Calculated properties

crystal & space group & case & method & remark & result & experiment \\
\hline
orthorhombic BiSr$_2$Sb$_2$ & #71 & - & r2SCAN+rVV10 & - & visible light transmission (VLT) through a 10 nm film 32 % & - \\
tetragonal AlGaMnSe$_4$ & #82 & - & r2SCAN+SOC & - & orbital moment of Mn with magnetisation in the [0.09 0.54 1] direction 0.013 μ_B; orbital moment of Mn with magnetisation in the [1 0.15 −0.05] direction 0.011 μ_B & - \\
cubic FeC$_4$PH$_{12}$Br$_4$ & #216 & - & r2SCAN+SOC & - & iron orbital moment m$_{orb}$ for S ∥ c 0.063 μ_B; bromine orbital moment m$_{orb}$ for S ∥ c 0.015 μ_B; Fe orbital magnetic moment (spin quantization axis along a) 0.063 μ_B; Br orbital magnetic moment (spin quantization axis along a) 0.015 μ_B & - \\
La4Al2O9 & P21/c & Co on Al's site, site 4e at 0.15 0.19 0.62, in the growth that favours it most & r2SCAN with HSE06 band edges & - & defect formation energy E^f for a mid-gap Fermi level 0.23 eV & - \\
trigonal Mo$_2$WS$_6$ & #156 & holes & r2SCAN+SOC & The undoped crystal's own electrons and holes change the coefficient by 10 μV/K or more up to 10¹⁸ per cm³ at 900 K, and the second set's often at heavier doping and lower temperature too. Those values hang on the gap, and on giving electrons and holes the same relaxation time. r2SCAN usually makes a gap too narrow. HSE06 gives these bands a gap of 1.45 eV & (S²σ/τ)_max at room temperature 3.8 ×10¹⁰ W/(m K² s); (S²σ/τ)_max at T = 600 K 11 ×10¹⁰ W/(m K² s); (S²σ/τ)_max at T = 900 K 20 ×10¹⁰ W/(m K² s) & - \\
hexagonal ZnAuBa$_2$Ge$_2$ & #187 & - & r²SCAN & - & size of the Au NMR quadrupolar coupling C$_Q$ 437 MHz; highest Au NQR frequency 219 MHz & - \\
tetragonal Hf$_4$CN & #109 & - & r²SCAN & - & lowest plasmon energy ħω_pl 18.01 eV; hyperbolic window width 0.00 eV & - \\
hexagonal Co$_3$LaB$_2$ & #191 & - & r2SCAN+SOC & - & magnetocrystalline anisotropy coefficient 0.029 MJ/m³; E$_{MAE}$ 0.0042 meV per magnetic atom & - \\
tetragonal AlFeSc$_2$ & #123 & - & r²SCAN & - & ⟨μ$_{spin}$(Fe)⟩ including induced moments 1.24 μ_B & - \\
triclinic Pb$_2$V$_2$O$_{11}$Se$_2$ & #2 & based on the r2SCAN crystal structure & G0W0@PBE & - & computed VBM–CBM gap 4.07 eV & Pb2V2O11Se2 (triclinic): band gap = 2.39 eV \\
tetragonal scheelite VBiO$_4$ & - & Cr at the vanadium position & r2SCAN with HSE06 band edges & - & (+/0) donor level above the valence band 1.96 eV; donor ionization energy (+/0) 1.33 eV & - \\
orthorhombic CaSr$_2$AsN & #74 & - & HSE06+SOC & - & intrinsic σ/τ at 600 K 6.4e-05 ×10¹⁸ per Ω m s; intrinsic σ/τ at 900 K 0.0042 ×10¹⁸ per Ω m s & - \\
alpha-GeTe & #160 & - & DFT-LDA & - & shear modulus of a randomly oriented polycrystal 35.6 GPa; orientation-averaged Young's modulus 85.2 GPa; Poisson's ratio of a randomly oriented polycrystal 0.197; C$_{11}$ 113 GPa; C$_{12}$ 19.1 GPa; C$_{13}$ 27.9 GPa & shear modulus = 20 GPa (resonant ultrasound spectroscopy at room temperature), Young's modulus = 50.9 GPa (resonant ultrasound spectroscopy at room temperature), Poisson's ratio = 0.27 (resonant ultrasound spectroscopy at room temperature) \\
P4/nmm LaOBr(001) on P-62m CaAgP(10-10) & - & - & r2SCAN+rVV10 with HSE06 band edges & - & ΔE$_v$ (LaOBr relative to CaAgP) -4.25 eV; ΔE$_c$ (LaOBr relative to CaAgP) 0.64 eV & - \\
cubic Fe$_2$Ca$_2$O$_7$ & #227 & - & r²SCAN & - & Curie transition temperature 54 K; mean-field transition temperature T$_{MF}$ 129 K; Weiss constant θ 129 K; spin wave (SW) bandwidth W$_{SW}$ 42 meV & - \\
orthorhombic In$_3$IrSr & #62 & - & r²SCAN & - & size of the Ir NMR quadrupolar coupling C$_Q$ 69.1 MHz; highest Ir NQR frequency 39.7 MHz & - \\